Calculated properties

Sn(SO₃)₂ (tin(IV) sulfite) [P2₁/c] by DFT (r2SCAN) (remark: without LO-TO splitting) → highest optical phonon frequency at Γ 1042 cm-1
AgCrSnSe₃ [Cmcm] by DFT (r2SCAN) (remark: without LO-TO splitting) → highest optical phonon frequency at Γ 274 cm-1
RbFeF₄ (rubidium tetrafluoroferrate(III)) [P4/mbm] by r²SCAN+U (remark: has imaginary modes; without LO-TO splitting) → highest optical phonon frequency at Γ 600 cm-1
Mn₃Si₂Te₆ (manganese silicon telluride) [P-31c] by r²SCAN+rVV10 (remark: without LO-TO splitting) → highest optical phonon frequency at Γ 481 cm-1; vs experiment: highest zone-centre phonon 486.7 cm⁻¹ (trigonal P-31c, single crystal, 100 K, polarised Raman)